When a (010)-oriented Nb<sub>2</sub>TiCN<sub>2</sub> surface (Imm2, orthorhombic) (8.7 Å film) is calculated with PBEsol, the surface energy per unit area is 1.69 J/m^2.
We ran r2SCAN on a (010)-oriented orthorhombic nickel germanide surface (7.0 Å film) (remark: doubtful: it includes the strain energy of another functional's geometry) and found that its surface energy per unit area is 1.59 J/m^2.
When P substituting for Se in a sheet of Ti4S4TeSe3 (1 in 9) is calculated with PBEsol (remark: doubtful), the substitutional energy is 1.52 eV.
We ran PET-OMat-S (machine-learned potential) on a neutral Mo vacancy (next to 3 S and 3 Se) in WMoS2Se2 (P3m1) (36-atom cell, from the pure elements) (remark: doubtful: it includes the strain energy of another functional's geometry) and found that its ΔE<sub>f</sub> is 5.05 eV.
We ran r2SCAN on a (100)-oriented Cu<sub>2</sub>Pt surface (I4/mmm, tetragonal) (4.1 Å film) (remark: doubtful: the cell's symmetry or starting geometry may have kept it from a lower structure) and found that its density of states N(E) averaged over approximately E<sub>F</sub> ± 0.2 eV is 0.681 states/eV per atom.
We ran PBE+D3(BJ) on a (11-20)-oriented magnesium silicon nitride surface (R3m, rhombohedral) (4.6 Å film) and found that its EA is 3.77 eV.
When an Al atom occupying a Si lattice site (site 4 of 5) in SnSi<sub>5</sub>Ge<sub>6</sub> (Pm, monoclinic) (1 in 10) is calculated with r2SCAN, the substitutional energy is 0.24 eV.
We ran PBE on a C atom occupying a N lattice site (site 2 of 7) in Al<sub>2</sub>Sc<sub>2</sub>Y<sub>3</sub>N<sub>7</sub> (R3m, rhombohedral) (1 in 21) (remark: doubtful) and found that its substitutional energy is 3.32 eV.
When InSc<sub>2</sub>YN<sub>4</sub> (I-4m2, tetragonal) is calculated with PET-MAD-S 1.6 (machine-learned potential) (remark: without LO-TO splitting), the highest phonon wavenumber at q = 0 (without LO–TO splitting) is 513 cm⁻¹.
We ran r2SCAN on the neutral Ta vacancy in WTaN<sub>2</sub> (Pmm2, orthorhombic) (32-atom cell) and found that its average nearest-neighbor outward relaxation at the defect site is 0.072 Å and its maximum host-atom displacement Δr<sub>max</sub> is 0.105 Å.
We ran GFN1-xTB (tight binding) on Cl substituting for Se (next to 3 Mo) in NbMoS2Se2 (P3m1) (1 in 8) (remark: doubtful: the average over energy may be far from the value at the Fermi level itself, and can even change the other way) and found that its density of states N(E) averaged over approximately E<sub>F</sub> ± 0.4 eV is 0.514 states/eV per atom.
We ran r2SCAN+D3(BJ) on a sheet of Bi<sub>3</sub>SbTe<sub>6</sub> (Cm, monoclinic) (1 layer) (remark: doubtful) and found that its hole conductivity effective mass (directional harmonic mean) is 0.535 m_e.
When a sheet of ordered Zr<sub>0.75</sub>Ti<sub>0.25</sub>Se<sub>2</sub> (Pmm2, orthorhombic) (2 layers) is calculated with PBE+D3(BJ) (remark: doubtful), the EA is 5.49 eV.
We ran PET-OMat-S (machine-learned potential) on Pb substituting for In in ScInAl2N4 (I-4) (1 in 4) and found that its substitutional energy is 1.99 eV.
When the (10-10) surface of RhCo (R-3m) (5.3 Å film) is calculated with PBE, the density of states N(E) averaged over approximately E<sub>F</sub> ± 0.2 eV is 1.545 states/eV per atom, the spin polarization near the Fermi level is -37.64 % and the maximum site-projected spin moment is 2.032 μB.
Experimentally, TiSi2 (Fddd) has a volume of 14.14 Å³/atom (diffraction). When C49 titanium disilicide is calculated with r2SCAN, the mean atomic volume is 14.2 Å³/atom.
When a Si atom occupying an Al lattice site (12-fold site) in Al<sub>2</sub>Zn<sub>3</sub>Pt<sub>3</sub> (Pm, monoclinic) (1 in 8) is calculated with r2SCAN, the density of states N(E) averaged over approximately E<sub>F</sub> ± 0.4 eV is 0.270 states/eV per atom.
We ran PET-OMat-S (machine-learned potential) on a (11-20)-oriented aluminum monoxycarbide surface (P-6m2, hexagonal) (5.2 Å film) and found that its surface energy per unit area is 1.38 J/m^2.
We ran LDA on C substituting for B in Nb3B2 (P4/mbm) (1 in 12) and found that its substitutional energy is 0.89 eV.
When a (100)-oriented Sn<sub>2</sub>Cu<sub>2</sub>Ag surface (C2/m, monoclinic) (11.6 Å film) is calculated with PBEsol (remark: doubtful), the density of states N(E) averaged over approximately E<sub>F</sub> ± 0.2 eV is 0.362 states/eV per atom.
When the (111) surface of Pt (Fm-3m) (9.2 Å film) is calculated with PBE, the average nearest-neighbor distance ⟨d<sub>NN</sub>⟩ is 2.798 Å, the slab thickness d between the centres of the outermost atoms is 6.886 Å and the smallest interatomic separation is 2.791 Å.
When a sheet of ScSbTe<sub>3</sub> (P2/m, monoclinic) (1 layer) is calculated with PET-OMAD-S+D3(BJ) (machine-learned potential), the cleaving energy is 0.66 J/m^2.
We ran PBE on an As atom occupying a S lattice site in zinc sulphide (Cmc2<sub>1</sub>, orthorhombic) (under -1% of biaxial strain in the (10-10) plane, 25% As) and found that its a-axis lattice constant is 3.808 Å, its cell length b is 6.796 Å, its lattice parameter c is 6.244 Å, its ⟨d<sub>NN</sub>⟩ (dopant site, 4-fold coordination) is 2.449 Å and its ΔV/V (per-atom volumes) is 1.196 %.
When the (11-20) surface of TaNbP2 (P-6m2) (8.2 Å film) is calculated with PBE (remark: doubtful: it includes the strain energy of another functional's geometry), the surface energy per unit area is 2.54 J/m^2.
When a (001)-oriented NiRuSi<sub>2</sub> surface (P2<sub>1</sub>, monoclinic) (9.1 Å film) is calculated with PW91 (remark: doubtful: it includes the strain energy of another functional's geometry), the surface energy per unit area is 1.71 J/m^2.
When Sc3GaN4 (C2/m) is calculated with r2SCAN, the hole conductivity effective mass (directional harmonic mean) is 0.468 m_e.
When a neutral Mn antisite on the Ti site in pyrophanite (manganese titanate) (40-atom cell, from the pure elements) is calculated with LDA (remark: doubtful: it includes the strain energy of another functional's geometry), the ΔE<sub>f</sub> is 4.47 eV.
We ran PBE on W<sub>2</sub>CuNa<sub>2</sub>O<sub>8</sub> (P-1, triclinic) and found that its mean atomic volume is 12.8 Å³/atom.
When a Cd atom occupying an In lattice site in ordered InSb<sub>0.25</sub>As<sub>0.75</sub> (P-43m, cubic) (6.25% Cd) is calculated with PBEsol, the theoretical highest occupied to lowest unoccupied eigenvalue gap is 0.000 eV.
When V<sub>2</sub>TaB<sub>6</sub> (R-3m, rhombohedral) is calculated with PBE, the bulk modulus K is 287 GPa.
When Pd<sub>3</sub>CoN (P4/mmm, tetragonal) is calculated with PET-OMat-S (machine-learned potential), the mean atomic volume is 13.1 Å³/atom.
In the lab, ZrO2 (monoclinic, P21/c) shows a mean surface energy of 2.9 J/m² (surface enthalpy, hydrated surface, averaged over facets, calorimetry on nanoparticles). We ran PBE on a (001)-oriented anatase-type zirconium dioxide surface (I4<sub>1</sub>/amd, tetragonal) (10.7 Å film) (remark: doubtful: it includes the strain energy of another functional's geometry) and found that its surface energy per unit area is 1.08 J/m^2.